DFT results

Calculations on tetragonal AlBP₂ [P-4m2] with GW (G0W0 from PBE) yield a calculated bandgap of 1.45 eV.
With PBE, we obtain for monoclinic Pb₆SSe₅ [P2/m] an E_f of -0.56 eV per atom.
With PBE, we obtain for inverse perovskite Ti₃InN (remark: doubtful) a DOS within ~0.4 eV of EF of 1.040 states/eV per atom.
With PBE, we obtain for orthorhombic Co₂MnWP₂ [Pmn2₁] a DOS within ~0.4 eV of EF of 0.719 states/eV per atom, a spin polarisation near the Fermi level of 2.17 %, a largest atomic spin magnetic moment of 2.882 μB and an E_mix (ref. CoWP and CoMnP, both Pnma) of 24.43 meV per atom.
Calculations on trigonal ordered SnSe₀.₂₅S₁.₇₅ [P3m1] with PBE+D3(BJ) yield a hole effective mass mh* harmonically averaged over directions of 0.805 m_e.
With WC, we obtain for triclinic ordered Hf₀.₅Ti₀.₅VO₄ [P1] (remark: doubtful) an E_f of -2.95 eV per atom.
Calculations on the (101) surface of body-centered tetragonal tin [I4/mmm] (thickness t = 11.0 Å) with PBE yield a mean nearest-neighbor separation of 3.266 Å, a film thickness (nucleus to nucleus) of 8.286 Å and a separation of the closest pair of atoms of 3.266 Å.
Calculations on a Fe_Zn center in tetragonal Li₂ZnSnSe₄ [I-4] (substitution level 1/4) with PBE yield a calculated widest band gap in the vicinity of the Fermi level of 0.539 eV and a calculated gap between the highest occupied and lowest unoccupied levels of 0.337 eV. In experiments on undoped Li2ZnSnSe4 (monoclinic, Pc), the band gap is 2.0 eV.
Calculations on the (010) surface of orthorhombic AgTlSe [Pnma] (thickness t = 4.6 Å) with r2SCAN yield an electron affinity χ of 2.87 eV.
With RPBE, we obtain for a Va_Sn⁰ center in cubic PbSn [F-43m] (supercell size: 32 atoms, chemical potential limit: Pb-rich) a defect formation energy of 1.29 eV.
Calculations on a C_Si center in diamond cubic silicon (x_C = 6.25%) with TPSS yield a calculated gap between the highest occupied and lowest unoccupied levels of 0.000 eV.
Calculations on orthorhombic Cs₃Rb₃Cl₃IBr₂ [Cmm2] with PBE (remark: doubtful) yield a hole effective mass mh* harmonically averaged over directions of 1.422 m_e.
Calculations on the (111) surface of L12 La₃In (thickness t = 11.7 Å) with PBEsol yield an E_vac − EF of 2.48 eV.
Calculations on the (111) surface of Cs2TeCl6 [Fm-3m] (17.4 Å film) with LDA yield a calculated bandgap of 2.37 eV. Experiment gives bulk Cs2TeCl6 (Fm-3m) an optical gap of 2.51 eV (powder, optical absorption edge).
Calculations on a freestanding sheet of rhombohedral BiSbSTe₂ [R3m] (layer count 1) with PBE+D3(BJ) yield an energy of cleavage of 0.49 J m-2.
Calculations on the (110) surface of rocksalt calcium telluride [Fm-3m] (thickness t = 15.6 Å) with HSE06 yield a calculated lowest direct bandgap of 2.132 eV.